DFT results

We ran HSE06 on Ni2ZrTi (space group C2/m) (at 7.5 GPa) and found that its density of states within about 0.2 eV of the Fermi energy is 0.327 states/eV per atom. We ran PBEsol on Hf2CoSi2 (space group C2/m) (+3% biaxial strain in the (001) plane) and found that its density of states within about 0.2 eV of the Fermi energy is 0.669 states/eV per atom, its energy difference ΔE with respect to the unstrained lattice is 28.90 meV atom⁻¹ and its mean in-plane stress σ<sub>∥</sub> (positive = tensile) is 9.739 GPa. In the lab, C4H10N4O2 (P-1) shows a = 5.112, b = 7.944, c = 9.247 Å (295 K, X-ray diffraction, on the paper's own axes). When C<sub>4</sub>H<sub>10</sub>N<sub>4</sub>O<sub>2</sub> (space group P-1) (under 2 GPa pressure) is calculated with HSE06+D3, the length of lattice vector a is 4.934 Å, the b lattice parameter is 7.652 Å, the unit cell dimension c is 8.640 Å, the ρ<sub>calc</sub> is 1.618 g/cm^3, the average distance from each atom to its closest neighbor is 1.086 Å and the minimum first-shell distance around N is 1.007 Å. When K2NaYCl6 (space group R-3) (-3% biaxial strain in the (0001) plane) is calculated with r²SCAN, the median energy of optical transitions is 10.26 eV, the energy difference ΔE with respect to the unstrained lattice is 6.827 meV atom⁻¹ and the mean in-plane stress σ<sub>∥</sub> (positive = tensile) is -1.169 GPa. When Pt<sub>3</sub>MnSe<sub>8</sub> (space group C2/m) is calculated with OFR2 (remark: doubtful: it includes the strain energy of another functional's geometry), the ΔH<sub>f</sub> is -0.5 eV atom⁻¹. We ran rVV10 on InSbSe<sub>4</sub> (space group P2/m) and found that its density of states within about 0.4 eV of the Fermi energy is 0.564 states/eV per atom. We ran r²SCAN on Nb<sub>2</sub>Ta<sub>5</sub> (space group I4/mmm) (biaxially strained by -1.5% in the (001) plane) and found that its volume per atom is 18 Å^3/atom. We ran AM05 on Rh<sub>2</sub>FeHf<sub>3</sub> (space group P4/mmm) and found that its density of states within about 0.2 eV of the Fermi energy is 0.833 states/eV per atom, its spin polarisation near the Fermi level is 11.66 % and its largest local spin magnetic moment μ<sub>spin</sub> is 0.907 Bohr magnetons. We ran SCAN on Na2BeGeAs2 (space group P3m1) and found that its volume per atom is 21 Å^3/atom. In experiments on unstrained NiSi (Pnma), the band gap is 0 eV (metallic, no gap). We ran r²SCAN on nickel monosilicide (NiSi) (space group Pmmn) ([001], [010] shear strain component = +2.25%) and found that its calculated band gap is 0.0 eV. We ran r²SCAN on PtTaSe<sub>4</sub> (space group P-3m1) and found that its density of states within about 0.2 eV of the Fermi energy is 0.359 states/eV per atom. We ran HISS on Sn<sub>2</sub>IrLa (space group Cmcm) and found that its calculated band gap is 0.0 eV. When SiC (α, wurtzite, P63mc) is measured, the electron mass is 0.6 m_e. We ran rVV10 on silicon carbide (SiC) (space group P3m1) and found that its m<sub>e</sub>* is 0.37 m_0. When C<sub>6</sub>H<sub>2</sub>F<sub>4</sub>O<sub>2</sub> (space group P2<sub>1</sub>/c) is calculated with PET-MAD-S 1.6+D3(BJ) (machine-learned potential), the lowest Γ-point phonon frequency excluding acoustic modes (imaginary reported as negative) is 35.21 cm-1. When Ga<sub>2</sub>Ru<sub>3</sub>Mo<sub>3</sub> (space group R3m) is calculated with r²SCAN+SOC, the volume per atom is 14 Å^3/atom. When Mg4Hg3S6Se (space group R3m) is calculated with PET-OMat-S (machine-learned potential), the ΔH<sub>f</sub> is -0.8 eV atom⁻¹.